First-principles data

SbInF6 (space group R-3, no. 148), -2.25% biaxial strain in the (0001) plane by r²SCAN → unit-cell parameter a 5.269 angstrom, unit-cell edge length c 15.49 angstrom, theoretical density 4.690 g/cc, mean nearest-neighbor separation 2.102 angstrom, shortest bond length from F to its first coordination sphere 2.090 angstrom, distance from F to its farthest first-shell neighbor 2.190 angstrom
Bi2Si2O7 (space group C2/m) by HSE06 → unit-cell parameter a 7.069 angstrom, b-axis lattice constant 9.347 angstrom, unit-cell edge length c 4.716 angstrom, theoretical density 6.349 g/cc, mean nearest-neighbor separation 1.749 angstrom, conventional unit cell angle β 100.3 degrees
PbCdSeTe (space group P2/m, no. 10) by r²SCAN → unit-cell parameter a 7.494 angstrom, b-axis lattice constant 4.348 angstrom, unit-cell edge length c 7.505 angstrom, theoretical density 7.568 g/cc, mean nearest-neighbor separation 2.998 angstrom, conventional unit cell angle β 109.2 degrees
Ba3Ti2O7 (space group Imm2), -1% biaxial strain in the (010) plane by r²SCAN → unit-cell parameter a 3.961 angstrom, b-axis lattice constant 21.47 angstrom, unit-cell edge length c 3.999 angstrom, theoretical density 6.053 g/cc, mean nearest-neighbor separation 2.162 angstrom, shortest bond length from Ba to its first coordination sphere 2.751 angstrom
SbAs3Se6 (space group P21/m, no. 11), +1.6% uniaxial strain along [100] by HSE06+D3 → unit-cell parameter a 11.76 angstrom, b-axis lattice constant 3.783 angstrom, unit-cell edge length c 12.09 angstrom, theoretical density 5.344 g/cc, mean nearest-neighbor separation 2.495 angstrom, shortest bond length from Sb to its first coordination sphere 2.646 angstrom
ZrTa2C3 (space group Immm, no. 71) by r²SCAN → unit-cell parameter a 3.207 angstrom, b-axis lattice constant 4.547 angstrom, unit-cell edge length c 9.627 angstrom, theoretical density 11.57 g/cc, mean nearest-neighbor separation 2.247 angstrom
C9H9ClN2O2 (space group P-1), +1.6% biaxial strain in the (001) plane by r2SCAN+D3(BJ) → unit-cell parameter a 7.064 angstrom, b-axis lattice constant 7.396 angstrom, unit-cell edge length c 9.181 angstrom, theoretical density 1.571 g/cc, mean nearest-neighbor separation 1.197 angstrom, shortest bond length from Cl to its first coordination sphere 1.747 angstrom; vs experiment: C9H9ClN2O2 (P-1): a = 7.162, b = 7.417, c = 9.469 Å (298 K, X-ray diffraction, on the paper's own axes)
TaMo2S2Se4 (space group P3m1, no. 156) by r2SCAN+D3(BJ) → unit-cell parameter a 3.310 angstrom, unit-cell edge length c 19.57 angstrom, theoretical density 6.734 g/cc, mean nearest-neighbor separation 2.505 angstrom
δ′-Ti2N, +0.75% biaxial strain in the (110) plane by r²SCAN → unit-cell parameter a 4.138 angstrom, unit-cell edge length c 8.930 angstrom, theoretical density 4.768 g/cc, mean nearest-neighbor separation 2.060 angstrom, shortest bond length from Ti to its first coordination sphere 2.060 angstrom, distance from Ti to its farthest first-shell neighbor 2.076 angstrom; vs experiment: unstrained Ti2N (P42/mnm): density 4.91 g/cm³ (X-ray density); unstrained Ti2N (δ, I41/amd): a = 4.149, c = 8.786 Å
NbIrSi (space group Pnma, no. 62) by r²SCAN → unit-cell parameter a 6.437 angstrom, b-axis lattice constant 3.788 angstrom, unit-cell edge length c 7.282 angstrom, theoretical density 11.72 g/cc, mean nearest-neighbor separation 2.493 angstrom; vs experiment: a = 6.413, b = 3.795, c = 7.277 Å (diffraction, on the paper's own axes)
MgCdGe (space group F-43m, no. 216) by r²SCAN → unit-cell parameter a 6.414 angstrom, theoretical density 5.270 g/cc, mean nearest-neighbor separation 2.777 angstrom, shortest bond length from Cd to its first coordination sphere 2.777 angstrom, distance from Cd to its farthest first-shell neighbor 2.777 angstrom
Sc4In3Te (space group Cmmm, no. 65) by r²SCAN → unit-cell parameter a 9.495 angstrom, b-axis lattice constant 11.80 angstrom, unit-cell edge length c 3.609 angstrom, theoretical density 5.355 g/cc, mean nearest-neighbor separation 2.922 angstrom
CoTi2S4 (space group C2/m), at 6 GPa by r²SCAN → unit-cell parameter a 12.26 angstrom, b-axis lattice constant 3.312 angstrom, unit-cell edge length c 5.721 angstrom, theoretical density 4.540 g/cc, mean nearest-neighbor separation 2.303 angstrom, shortest bond length from Ti to its first coordination sphere 2.375 angstrom; vs experiment: CoTi2S4 (C2/m): b = 3.404 Å (neutron powder diffraction, on the paper's own axes)
Ni8CuAu3 (space group P-6m2, no. 187) by PBEsol → unit-cell parameter a 4.172 angstrom, unit-cell edge length c 9.900 angstrom, theoretical density 12.51 g/cc, mean nearest-neighbor separation 2.407 angstrom, shortest bond length from Cu to its first coordination sphere 2.355 angstrom, distance from Cu to its farthest first-shell neighbor 2.686 angstrom
Cd4GeSiO8 (space group P2/m, no. 10), +0.8% biaxial strain in the (010) plane by HSE06 → unit-cell parameter a 5.509 angstrom, b-axis lattice constant 2.959 angstrom, unit-cell edge length c 9.717 angstrom, theoretical density 7.111 g/cc, mean nearest-neighbor separation 1.984 angstrom, shortest bond length from Si to its first coordination sphere 1.751 angstrom
B2Al5P7 (space group R3m, no. 160), at 8 GPa by r²SCAN → unit-cell parameter a 3.590 angstrom, unit-cell edge length c 63.15 angstrom, theoretical density 2.638 g/cc, mean nearest-neighbor separation 2.154 angstrom, shortest bond length from P to its first coordination sphere 1.944 angstrom, distance from P to its farthest first-shell neighbor 2.314 angstrom
Fe2CoNi9 (space group P4/mmm, no. 123) by PBEsol → unit-cell parameter a 3.476 angstrom, unit-cell edge length c 10.45 angstrom, theoretical density 9.198 g/cc, mean nearest-neighbor separation 2.455 angstrom
4H-Ge (space group P63/mmc, no. 194) by r²SCAN → unit-cell parameter a 4.004 angstrom, unit-cell edge length c 13.14 angstrom, theoretical density 5.287 g/cc, mean nearest-neighbor separation 2.452 angstrom, shortest bond length from Ge to its first coordination sphere 2.450 angstrom, distance from Ge to its farthest first-shell neighbor 2.475 angstrom; vs experiment: a = 3.99, c = 13.107 Å (4-layer polytype, powder X-ray diffraction refinement); Ge (diamond cubic, Fd-3m): density 5.35 g/cm³ (given as specific gravity)
HfSn3S4Se2Te2 (space group Cm, no. 8) by r2SCAN+D3(BJ) → unit-cell parameter a 12.63 angstrom, b-axis lattice constant 7.560 angstrom, unit-cell edge length c 9.104 angstrom, theoretical density 5.649 g/cc, mean nearest-neighbor separation 2.624 angstrom, conventional unit cell angle β 133.3 degrees
HfSnTe4 (space group P-3m1, no. 164), at 8 GPa by r2SCAN+D3(BJ) → unit-cell parameter a 3.858 angstrom, unit-cell edge length c 24.73 angstrom, theoretical density 8.411 g/cc, mean nearest-neighbor separation 2.846 angstrom, shortest bond length from Sn to its first coordination sphere 2.857 angstrom, distance from Sn to its farthest first-shell neighbor 2.890 angstrom
Ta5Nb5Mn2 (space group Pmmm, no. 47) by r²SCAN → unit-cell parameter a 3.216 angstrom, b-axis lattice constant 4.614 angstrom, unit-cell edge length c 13.56 angstrom, theoretical density 12.20 g/cc, mean nearest-neighbor separation 2.716 angstrom
Zr3W2 (space group I4/mmm, no. 139) by r²SCAN → unit-cell parameter a 3.385 angstrom, unit-cell edge length c 17.27 angstrom, theoretical density 10.76 g/cc, mean nearest-neighbor separation 2.853 angstrom, shortest bond length from W to its first coordination sphere 2.827 angstrom, distance from W to its farthest first-shell neighbor 2.954 angstrom
MoReSe4 (space group P-6m2) by rev-vdW-DF2 → unit-cell parameter a 3.304 angstrom, unit-cell edge length c 12.86 angstrom, theoretical density 8.169 g/cc, mean nearest-neighbor separation 2.537 angstrom
MgZnO2 (space group Pmmn, no. 59) by PBEsol → unit-cell parameter a 3.008 angstrom, b-axis lattice constant 4.241 angstrom, unit-cell edge length c 5.987 angstrom, theoretical density 5.292 g/cc, mean nearest-neighbor separation 2.105 angstrom
HfZr3Co4Pt4In4 (space group P-43m, no. 215), spins parallel by PBEsol → unit-cell parameter a 6.406 angstrom, theoretical density 12.17 g/cc, mean nearest-neighbor separation 2.766 angstrom
Ba2Li6In (space group P-3m1), -1.5% uniaxial strain along [0001] by r²SCAN → unit-cell parameter a 6.497 angstrom, unit-cell edge length c 7.204 angstrom, theoretical density 2.718 g/cc, distance from Li to its farthest first-shell neighbor 3.884 angstrom
C20H18 (space group C2, no. 5), at 4.5 GPa by r2SCAN+D3(BJ) → unit-cell parameter a 11.21 angstrom, b-axis lattice constant 3.744 angstrom, unit-cell edge length c 13.70 angstrom, theoretical density 1.583 g/cc, mean nearest-neighbor separation 1.112 angstrom, shortest bond length from C to its first coordination sphere 1.078 angstrom; vs experiment: C20H18 (C2): a = 12.057, b = 4.742, c = 13.08 Å (single crystal, 130 K, single-crystal X-ray diffraction, on the paper's own axes)
Sc4PAsSb2 (space group P2/m, no. 10) by r²SCAN → unit-cell parameter a 6.850 angstrom, b-axis lattice constant 3.957 angstrom, unit-cell edge length c 7.008 angstrom, theoretical density 4.894 g/cc, mean nearest-neighbor separation 2.767 angstrom, conventional unit cell angle β 109.0 degrees
RbK2CoF5 (space group P4/mbm, no. 127) by PBE+U → unit-cell parameter a 7.302 angstrom, unit-cell edge length c 6.310 angstrom
C8H5NiS5 (space group P21), at 6 GPa by r2SCAN+D3(BJ) → unit-cell parameter a 5.374 angstrom, b-axis lattice constant 7.162 angstrom, unit-cell edge length c 11.01 angstrom, theoretical density 2.520 g/cc, mean nearest-neighbor separation 1.351 angstrom, shortest bond length from Ni to its first coordination sphere 2.035 angstrom; vs experiment: C8H5NiS5 (P21): a = 5.918, b = 7.933, c = 11.732 Å (293 K, X-ray diffraction, on the paper's own axes)
WMoIr2Co4 (space group Amm2), -1% biaxial strain in the (001) plane by PBEsol → unit-cell parameter a 4.100 angstrom, b-axis lattice constant 5.210 angstrom, unit-cell edge length c 9.132 angstrom, theoretical density 15.32 g/cc, mean nearest-neighbor separation 2.529 angstrom, shortest bond length from Ir to its first coordination sphere 2.540 angstrom
RuPd3Ni2Si3 (space group Amm2, no. 38) by r²SCAN → unit-cell parameter a 3.604 angstrom, b-axis lattice constant 10.44 angstrom, unit-cell edge length c 6.214 angstrom, theoretical density 8.838 g/cc, mean nearest-neighbor separation 2.358 angstrom